Simulation summary

With DFT-r2SCAN, we obtain for In2PbHfO4 (P-3m1) (remark: doubtful: it relaxed to a cell whose proportions differ from the given one's by over 8%) a volume of 19.1 Å³/atom.

With r2SCAN+D3(BJ), we obtain for Hf2ZrTiO8 (C222) (+1.2% biaxial strain in the (001) plane) a volume of 13.5 Å³/atom.

With DFT-PBE, we obtain for ZrMoN2 (P-6m2) (biaxial ε_∥ = +0.5%, (0001) plane) a volume of 13.0 Å³/atom.

Calculations on ZrGeSiO6 (P2) with SevenNet-0 (machine-learned potential) yield a volume of 18.8 Å³/atom.

Calculations on CuInO2 (P4mm) (at 16 GPa) with DFT-PBE yield a volume of 11.0 Å³/atom. Measurements on CuInO2 (R-3m) at ambient pressure find a volume of 13.60 Å³/atom (diffraction).

With DFT-PBEsol, we obtain for C5Si3 (P3m1) a volume of 9.1 Å³/atom.

Calculations on Sn2SiGeO8 (Pmmm) (+1% uniaxial strain along [100]) with DFT-r2SCAN yield a volume of 10.5 Å³/atom.

With DFT-PBE, we obtain for GeWO5 (Amm2) a volume of 12.8 Å³/atom.

Calculations on antifluorite sodium selenide (Fm-3m) with DFT-r2SCAN yield a volume of 25.9 Å³/atom. In the lab, it shows a volume of 26.31 Å³/atom (diffraction).

Calculations on NaFeF3 (Cmcm) (+1% biaxial strain in the (010) plane) with DFT-PBE yield a volume of 12.4 Å³/atom. As measured, unstrained NaFeF3 (Cmcm) has a volume of 11.95 Å³/atom (300 K, diffraction).

Calculations on WTaO4 (I-4m2) (12 GPa, relaxed from I-4m2) with DFT-PBEsol yield a volume of 10.6 Å³/atom.

Calculations on GeZn5O6 (P3m1) with DFT-PBE yield a volume of 13.0 Å³/atom.

With MACE-MPA-0 (machine-learned potential), we obtain for Ti2PtNiSn2 (R3m) a volume of 18.9 Å³/atom.

Calculations on SiGe (P3m1) (uniaxially strained by +0.5% along [1-100]) with GFN1-xTB (tight binding) yield a volume of 23.2 Å³/atom.

With DFT-r2SCAN, we obtain for cubic strontium titanate a volume of 12.0 Å³/atom. In the lab, SrTiO3 (Pm-3m) shows a volume of 11.91 Å³/atom (diffraction).

Calculations on wurtzite mercury telluride (biaxial ε_∥ = -0.75%, (11-20) plane) with DFT (LDA) yield a volume of 33.4 Å³/atom. When unstrained HgTe (F-43m) is measured, the volume is 33.85 Å³/atom (diffraction).

With PET-OMAD-S (machine-learned potential), we obtain for InGa3O6 (R3) (biaxial ε_∥ = -2%, (0001) plane) a volume of 10.2 Å³/atom.

With PBE+U, we obtain for Ba3SnTi2O9 (P4/mmm) a volume of 13.8 Å³/atom.

With r2SCAN+rVV10, we obtain for HfSSe (P3m1) a volume of 23.7 Å³/atom.

Calculations on MgB12C2 (R-3m) with DFT-PBEsol yield a volume of 7.7 Å³/atom.

Calculations on HfSnSe4 (P2/m) with optB88-vdW yield a volume of 26.9 Å³/atom.

Calculations on Ti3TaCo12 (R-3m) (biaxial ε_∥ = +1.2%, (0001) plane) with MACE-MPA-0 (machine-learned potential) yield a volume of 12.0 Å³/atom.

Calculations on ZnNb2Se6 (P4_2/mnm) with DFT-PBE yield a volume of 23.9 Å³/atom.

With PET-OMAD-S (machine-learned potential), we obtain for H-phase Ti2CS (at 8 GPa) a volume of 11.6 Å³/atom. Experiment gives Ti2CS (P63/mmc) at ambient pressure a volume of 12.49 Å³/atom (diffraction).